Computed values

When CaPdO$_3$ (space group P6$_3$/mmc) is calculated with r²SCAN, the computed bandgap is 1.58 eV.
We ran HSE on Zr3Rh2PdAlIn2 (space group Amm2) (+2% biaxial strain in the (001) plane) and found that its computed bandgap is 0.00 eV.
We ran r²SCAN+SOC on Au$_3$AgIn$_3$Bi$_2$ (space group C222$_1$) (same cell size and shape as Au$_3$AgIn$_3$Sb$_2$) and found that its computed bandgap is 0.00 eV.
Measurements on Ca3WO6 (P21/c) find a band gap of 3.6 eV (powder, diffuse reflectance). When Ca3WO6 (space group P21/c) is calculated with HSE, the computed bandgap is 4.72 eV.
Experimentally, ZrO2 (P21/c) has a band gap of 5.5 eV. When ZrO2 (space group C2/m) is calculated with LDA, the computed bandgap is 4.32 eV.
Experimentally, TeO2 (α, P41212) has an optical gap of 3.75 eV. We ran HSE06+D3(BJ) on TeO$_2$ (space group C2/c) and found that its computed bandgap is 3.77 eV.
When Ba$_3$VN$_3$ (space group Cmcm) is calculated with GW (G₀W₀@HSE06), the computed bandgap is 0.79 eV.
We ran r²SCAN on NbCr$_6$Mo (space group P4/mmm) and found that its computed bandgap is 0.00 eV.
We ran HSE on Hg$_2$Zn$_2$SeTe$_3$ (space group P$\bar{4}$m2) and found that its computed bandgap is 0.69 eV.
When C2Cl4N3P (space group Cmcm) (at 1.5 GPa) is calculated with LC-ωPBE, the computed bandgap is 10.83 eV.
We ran GGA-PBEsol on B19 TiPt (space group Pmma) (+4.5% uniaxial strain along [010], other dimensions held) and found that its computed bandgap is 0.00 eV.
When Mo$_4$SSe$_3$Te$_4$ (space group Cm) (under 2 GPa pressure) is calculated with LDA, the computed bandgap is 0.38 eV.
When C$_8$H$_{21}$NO$_4$Te (space group P$\bar{1}$) is calculated with HSE06+D3(BJ), the computed bandgap is 4.71 eV.
We ran LDA on Zn3SiO (space group Imma) and found that its computed bandgap is 0.00 eV.
We ran TM on MgScZn (space group P4/nmm) and found that its computed bandgap is 0.00 eV.
When CsRb$_3$P$_2$Br$_{10}$ (space group Pmm2) (under 1.5 GPa pressure) is calculated with HSE, the computed bandgap is 3.03 eV.